DFT results

KB₄CN₃ (#63); HSE06; calculated least direct gap: 2.60 eV
RbSrCl₃ (#62); HSE06; calculated least direct gap: 6.69 eV
CrW₂Mo₂O₁₅ (#2); HSE06; calculated least direct gap: 3.18 eV; calculated band gap with spin-orbit coupling: 3.16 eV
Ga₂SiO₅ (#58); HSE06; calculated least direct gap: 4.51 eV; calculated band gap with spin-orbit coupling: 4.51 eV; density: 4.52 g/cm³; energy above competing phases: 95 meV/atom
Cu₂MoO₄ (#141); r2SCANh; calculated least direct gap: 2.50 eV; density: 4.65 g/cm³; energy above competing phases: 65 meV/atom
dysprosium oxide (#166); HSE06 (remark: 4f levels left out); calculated least direct gap: 5.05 eV; vs experiment: Dy2O3 (Ia-3): band gap 4.9 eV
Na₂BaO₂ (#164); HSE06; calculated least direct gap: 4.39 eV; calculated band gap with spin-orbit coupling: 4.21 eV
ordered Sb₂Te₁.₅Se₁.₅ (#8); HSE06; calculated least direct gap: 0.31 eV; calculated band gap with spin-orbit coupling: 0.00 eV; vs experiment: Sb2Te1.5Se1.5 (alloy): optical gap 0.09 eV (optical properties)
Hg6Si2O7 (C2/m); HSE06; calculated least direct gap: 2.55 eV; calculated band gap with spin-orbit coupling: 2.33 eV
HgZnSeS (#160); HSE06; calculated least direct gap: 1.23 eV; calculated band gap with spin-orbit coupling: 1.18 eV
InGa₂N₃ (#36); HSEsol; calculated least direct gap: 2.27 eV; calculated band gap with spin-orbit coupling: 2.26 eV; density: 6.67 g/cm³; energy above competing phases: 11 meV/atom
Si6C6H7 (Cc); HSE06; calculated least direct gap: 3.71 eV
BaNb2O6 (C2/m); HSE06; calculated least direct gap: 5.13 eV; vs experiment: BaNb2O6 (C2221): band gap 3.84 eV (powder, diffuse reflectance)
ordered Hf₀.₅Zr₀.₅O₂ (#65); HSE06; calculated least direct gap: 5.30 eV
LuAgTe₂ (#113); HSE06; calculated least direct gap: 1.45 eV; calculated band gap with spin-orbit coupling: 1.32 eV
lanthanum lutetium oxide (#62); HSE06; calculated least direct gap: 6.34 eV; calculated band gap with spin-orbit coupling: 6.31 eV; vs experiment: optical gap 5.6 eV (at an unstated temperature, on a single crystal)
germanium arsenide (#64); HSE06; calculated least direct gap: 1.64 eV; calculated band gap with spin-orbit coupling: 1.54 eV; vs experiment: GeAs (monoclinic layered, C2/m): band gap 0.8 eV (single crystal, 77 K, scanning tunnelling spectroscopy)
In₃BO₆ (#62); HSE06; calculated least direct gap: 3.42 eV; calculated band gap with spin-orbit coupling: 3.27 eV; density: 6.47 g/cm³; energy above competing phases: 68 meV/atom
PbTiO3 (R-3); HSE06; calculated least direct gap: 3.79 eV; calculated band gap with spin-orbit coupling: 3.06 eV
CdZnBe₂Te₄ (#82); HSE06; calculated least direct gap: 2.86 eV; calculated band gap with spin-orbit coupling: 2.50 eV
cadmium metatantalate (#162); HSE06; calculated least direct gap: 5.05 eV; calculated band gap with spin-orbit coupling: 5.04 eV; density: 8.18 g/cm³; energy above competing phases: 22 meV/atom
In4SnSe4 (I-4); r2SCAN+rVV10; calculated least direct gap: 0.97 eV; vs experiment: In4SnSe4 (Pa-3): band gap 1.6 eV (powder, diffuse reflectance UV-visible spectroscopy)
TlBi₁₅O₈F₃₂ (#1); HSE06; calculated least direct gap: 4.23 eV
tetragonal thallium indium ditelluride (#140); HSE06; calculated least direct gap: 1.08 eV; calculated band gap with spin-orbit coupling: 0.84 eV; vs experiment: band gap 0.86 eV (indirect)
Rb2Ag2HfTe4 (P42/mcm); HSE06; calculated least direct gap: 2.33 eV
zinc-blende GaAs (F-43m); r2SCANh; calculated least direct gap: 1.49 eV; calculated band gap with spin-orbit coupling: 1.38 eV; density: 5.31 g/cm³; energy above competing phases: -482 meV/atom; vs experiment: band gap 1.5 eV (0 K), band gap 1.4 eV (300 K), density 5.32 g/cm³ (semi-insulating)
La₄Si₂AsO₈Cl (#11); HSE06; calculated least direct gap: 3.20 eV; calculated band gap with spin-orbit coupling: 3.16 eV
RbAcS₂ (#166); HSE06; calculated least direct gap: 3.87 eV; calculated band gap with spin-orbit coupling: 3.66 eV
ZnAlPS (#156); HSEsol; calculated least direct gap: 2.94 eV; density: 3.26 g/cm³; energy above competing phases: 0 meV/atom
AgInZrF₈ (#15); HSE06; calculated least direct gap: 4.89 eV; calculated band gap with spin-orbit coupling: 4.60 eV; density: 4.92 g/cm³; energy above competing phases: 24 meV/atom
BiCuF8 (P-1), no spin; HSE06+D3; calculated least direct gap: 3.09 eV; density: 4.99 g/cm³
LiNiAlBr₆ (#146); HSE06; calculated least direct gap: 4.13 eV; calculated band gap with spin-orbit coupling: 3.72 eV